DFT results

rhombohedral Ag1 Cs3 I3 Rb1 (R3̄m, no. 166) by r2SCAN+rVV10 (remark: without LO-TO splitting) → ω_max(Γ) 85 cm-1
tetragonal Br4 Hg1 Tl2 (P4/mmm, no. 123) by DFT-r2SCAN (remark: without LO-TO splitting) → ω_max(Γ) 197 cm-1
monoclinic B1 Ba1 Na1 O3 (C2/m, no. 12) by r2SCAN+rVV10 (remark: without LO-TO splitting) → ω_max(Γ) 1233 cm-1
orthorhombic rubidium tantalate (Amm2, no. 38) by DFT-r2SCAN (remark: without LO-TO splitting) → ω_max(Γ) 538 cm-1
Tl2P2S6 (Immm) by r2SCAN+rVV10 (remark: without LO-TO splitting) → ω_max(Γ) 647 cm-1
rhombohedral Ni2 S3 Tl1 (R3̄m, no. 166) by DFT-r2SCAN (remark: without LO-TO splitting) → ω_max(Γ) 378 cm-1
LiBeP (P4/nmm) by r2SCAN+rVV10 (remark: without LO-TO splitting) → ω_max(Γ) 632 cm-1
monoclinic disodium trititanate (P2₁/m, no. 11) by DFT-r2SCAN (remark: without LO-TO splitting) → ω_max(Γ) 910 cm-1
monoclinic bismuth oxide iodate (P2₁/c, no. 14) by r2SCAN+rVV10 (remark: without LO-TO splitting) → ω_max(Γ) 780 cm-1
zircon-type LuPO4 (I41/amd) by DFT-r2SCAN (remark: without LO-TO splitting) → ω_max(Γ) 1068 cm-1; vs expt.: highest zone-centre phonon = 1069 cm⁻¹ (single crystal, polarized micro-Raman at room temperature)
HfS2 (Fd-3m) by r2SCAN+rVV10 (remark: without LO-TO splitting) → ω_max(Γ) 339 cm-1; vs expt.: HfS2 (P-3m1): highest zone-centre phonon = 338 cm⁻¹ (Raman at room temperature)
LiMgVO4 (I212121) by DFT-r2SCAN (remark: without LO-TO splitting) → ω_max(Γ) 866 cm-1
Bi2GeTe4 (R-3m) by r2SCAN+rVV10 (remark: without LO-TO splitting) → ω_max(Γ) 154 cm-1; vs expt.: highest zone-centre phonon = 152 cm⁻¹ (single crystal, 300 K, Raman scattering)
orthorhombic O7 Sb1 Sm3 (Amm2, no. 38) by DFT-r2SCAN (remark: without LO-TO splitting) → ω_max(Γ) 789 cm-1
Rb2At6IBr (P1) by r2SCAN+rVV10 (remark: without LO-TO splitting) → ω_max(Γ) 133 cm-1
tetragonal Ba2 Hf1 O6 Zr1 (P4/mmm, no. 123) by DFT-r2SCAN (remark: without LO-TO splitting) → ω_max(Γ) 727 cm-1
orthorhombic Cs2 Ni1 P2 (Cmcm, no. 63) by r2SCAN+rVV10 (remark: without LO-TO splitting) → ω_max(Γ) 505 cm-1
NaBiTi2O6 (Pmc21) by DFT-r2SCAN (remark: without LO-TO splitting) → ω_max(Γ) 823 cm-1
tetragonal Ba1 Cl4 Pb1 (I4₁/amd, no. 141) by DFT-r2SCAN (remark: without LO-TO splitting) → ω_max(Γ) 199 cm-1
orthorhombic O4 Rb1 Sr1 V1 (Cmcm, no. 63) by DFT-r2SCAN (remark: without LO-TO splitting) → ω_max(Γ) 885 cm-1
monoclinic Be2 F5 Na1 (C2, no. 5) by r2SCAN+rVV10 (remark: without LO-TO splitting) → ω_max(Γ) 989 cm-1
monoclinic Li2 Nb1 O6 Sb1 (C2, no. 5) by DFT-r2SCAN (remark: without LO-TO splitting) → ω_max(Γ) 713 cm-1
M'-fergusonite holmium orthotantalate by DFT-r2SCAN (remark: without LO-TO splitting) → ω_max(Γ) 819 cm-1
tetragonal Br4 In1 Li1 (I4̄, no. 82) by r2SCAN+rVV10 (remark: without LO-TO splitting) → ω_max(Γ) 325 cm-1